Computed values

Compound & Symmetry & Case & Method & Remark & Computed minimum vertical band gap [eV] & observed \\
\hline
Si$_{2}$GeO$_{6}$ & C222 & +1.6% (001) biaxial strain & SCAN & - & 5.284 & - \\
RbLaHfZrO6 & Cm & - & DFT (PBEsol) & - & 3.500 & - \\
Ga$_{4}$AlAs$_{4}$Sb & Imm2 & - & DFT (PBE) & doubtful: the gap is so narrow that the bands may be crossed or inverted & 0.102 & - \\
ZrSnS2Se2 & P3m1 & +1% uniaxial strain along [1-100] & DFT (LDA) & - & 1.100 & - \\
AgBaLaTeO6 & F-43m & - & DFT (PBEsol) & doubtful: the gap is so narrow that the bands may be crossed or inverted & 0.039 & - \\
ZrSe2 & P42/nmc & - & GW (G₀W₀@PBE) & - & 1.082 & ZrSe2 (P-3m1): smallest direct gap 1.61 eV \\
HfSn$_{3}$S$_{8}$ & R$\bar{3}$m & under biaxial strain of +1.5% in the (0001) plane, other dimensions fixed & DFT (PBEsol) & - & 0.729 & - \\
rutile tin dioxide & P4$_{2}$/mnm & -1.2% (110) biaxial strain & HSEsol & - & 2.929 & SnO2 (P42/mnm): band gap 3.5 eV (n-type electrode) \\
LaYAl$_{2}$O$_{6}$ & I$\bar{4}$2m & uniaxially strained by +1% along [001] & DFT (PBEsol) & - & 3.521 & - \\
wurtzite zinc oxide & P6$_{3}$mc & under uniaxial strain of +2% in the [11$\bar{2}$0] direction, other dimensions fixed & GLLB-SC & - & 2.187 & unstrained ZnO (P63mc): band gap 3.4 eV (298 K) \\
HfO2 & P42/nmc & +3% uniaxial strain along [001] & GW (G₀W₀@PBE) & - & 6.430 & unstrained HfO2 (phase not stated): smallest direct gap 5.9 eV \\
GeBi$_{3}$InSe$_{7}$ & P3m1 & - & r2SCAN+rVV10 & - & 0.792 & - \\
vacancy-ordered double perovskite cesium hexachlorostannate & Fm$\bar{3}$m & under biaxial strain of +1.5% in the (001) plane, other dimensions fixed & AM05 & - & 2.850 & unstrained Cs2SnCl6 (vacancy-ordered double perovskite, Fm-3m): band gap 3.9 eV \\
AsSbSTe$_{2}$ & - & 2D slab, ε$_{biax}$ = +3.2% in plane & DFT (PBE) & - & 0.878 & - \\
GaBP2 & R3m & +1% uniaxial strain along [0001] & GW (G₀W₀@PBE) & - & 2.065 & - \\
ordered In$_{0.5}$Al$_{0.5}$N & P3m1 & +0.75% (0001) biaxial strain & HSE06@PBE & - & 2.173 & In0.5Al0.5N (alloy, wurtzite, P63mc): optical gap 2.56 eV (film, sputtered on sapphire, degenerate n-type 10^20-10^21 cm-3, Burstein-Moss shifted) \\
Cu2InAlO4 & P-3m1 & - & DFT (PBE) & - & 1.213 & - \\
lithium hafnate & C2/m & under biaxial strain of +3% in the (001) plane, other dimensions fixed & GW (G₀W₀@PBEsol) & - & 6.691 & - \\
orthorhombic calcium chloride & Pnnm & +2.4% (010) biaxial strain & DFT (PBEsol) & - & 5.239 & unstrained CaCl2 (Pnnm): band gap 10.5 eV (single crystal, XPS and quantum yield) \\
B1 magnesium oxide & - & -1.2% (111) biaxial strain & HSE06@PBE & - & 6.408 & unstrained MgO (Fm-3m): band gap 7.8 eV \\
cesium telluride & Fm$\bar{3}$m & - & GW (G₀W₀@LDA) & - & 3.414 & Cs2Te (Pnma): band gap 3.2 eV (p-type) \\
CaH$_{2}$O$_{2}$ & - & 2D slab, ε$_{biax}$ = +0.75% in plane & HSE06@PBE & - & 5.361 & - \\
Mg2Cd2SiGeO8 & Imm2 & - & HSE06@PBE & - & 3.444 & - \\
B1 aluminum nitride & - & - & DFT (LDA) & - & 6.019 & AlN (F-43m): smallest direct gap 5.93 eV (film, spectroscopic ellipsometry) \\
M'-type lutetium tantalate & - & +2% (001) biaxial strain & HSE06@PBE & - & 6.439 & - \\
MoSe2 & - & sheet, +1.2% uniaxial strain in its plane, at right angles to a shortest lattice vector & DFT (LDA) & - & 1.583 & - \\
SrPbHfTiO6 & Pmm2 & -3.6% uniaxial strain along [100] & DFT (PBEsol) & - & 2.762 & - \\
cubic Ba$_{2}$BiTaO$_{6}$ & Fm$\bar{3}$m & - & TASK & - & 3.538 & Ba2BiTaO6 (R-3): band gap 3.2 eV (film, 40 nm, optical absorption) \\
ordered Hf$_{0.5}$Zr$_{0.5}$O$_{2}$ & I4$_{1}$/a & - & PW91 & - & 4.369 & - \\
In2AlAs3 & I-4m2 & -1% uniaxial strain along [110] & HSE06@PBE & - & 0.910 & - \\
MgCd$_{2}$ZnO$_{4}$ & P3m1 & - & AM05 & - & 0.267 & - \\
In2Ga6Se5S3 & P3m1 & -2.25% biaxial strain in the (0001) plane, other dimensions held & HSE06@PBE & - & 1.871 & - \\